* cubic ordered In$_{0.25}$Al$_{0.75}$P in P-43m: r2SCANh atomic volume 22 Å³ per atom
* rhombohedral Co$_7$ZrY in R-3m: r2SCAN meta-GGA atomic volume 14 Å³ per atom
* Ga8TiGe3Br32 in C2/m: rev-vdW-DF2 atomic volume 32 Å³ per atom
* orthorhombic AlKSb$_4$ in Pnma: r2SCAN+rVV10 atomic volume 33 Å³ per atom
* HfNbC2 in C2/m: r2SCAN meta-GGA atomic volume 12 Å³ per atom
* cubic V$_4$SiSe$_4$S$_4$ in F-43m: r2SCAN+rVV10 atomic volume 19 Å³ per atom
* tetragonal BeCdTe$_2$ in I-42d: r2SCAN+rVV10 atomic volume 28 Å³ per atom
* rhombohedral Sc$_2$SCl$_2$ in R-3m: r2SCAN meta-GGA atomic volume 21 Å³ per atom
* monoclinic CdCu$_2$SiTe$_2$S$_2$ in C2: r2SCAN meta-GGA atomic volume 23 Å³ per atom
* tetragonal In$_2$AgSbTe$_2$ in I-4m2: HSE06 hybrid DFT atomic volume 34 Å³ per atom
* monoclinic W$_2$CuTmO$_8$ in P2/c: r2SCAN meta-GGA atomic volume 12 Å³ per atom; vs measured: volume = 12.11 Å³/atom (diffraction)
* tetragonal ordered Mg$_{0.5}$Zn$_{0.5}$SiAs$_2$ in I-4: HSEsol atomic volume 22 Å³ per atom
* triclinic HgSr$_{35}$Ba$_{18}$O$_{54}$ in P1: r2SCAN meta-GGA atomic volume 18 Å³ per atom
* α-Al$_2$S$_3$, nonmagnetic calculation: r2SCAN meta-GGA atomic volume 22 Å³ per atom
* tetragonal BiAu$_2$Sr$_2$ in P4/mbm: r2SCAN+rVV10 atomic volume 28 Å³ per atom
* LiGeSbTe3 in P1: r2SCAN+rVV10 atomic volume 28 Å³ per atom
* orthorhombic Bi$_2$InRb$_3$ in Ibam: r2SCAN+rVV10 atomic volume 45 Å³ per atom
* AuIn31Te16Se32 in P1, no spin: r2SCAN+rVV10 atomic volume 34 Å³ per atom
* orthorhombic CuPSe in Pnma: r2SCAN+rVV10 atomic volume 19 Å³ per atom
* tetragonal ordered Mg$_{0.5}$Hg$_{0.5}$S in P-4m2: HSE06 hybrid DFT atomic volume 24 Å³ per atom
* orthorhombic Co$_2$FeB in Pnma: r2SCAN meta-GGA atomic volume 10 Å³ per atom
* AlAsO3 in Pnma: HSE06+D3 atomic volume 10 Å³ per atom
* tetragonal LaLiSb in P4/nmm: optB88-vdW atomic volume 26 Å³ per atom
* orthorhombic Mn$_3$MoW$_2$B$_4$ in Amm2: r2SCAN meta-GGA atomic volume 10 Å³ per atom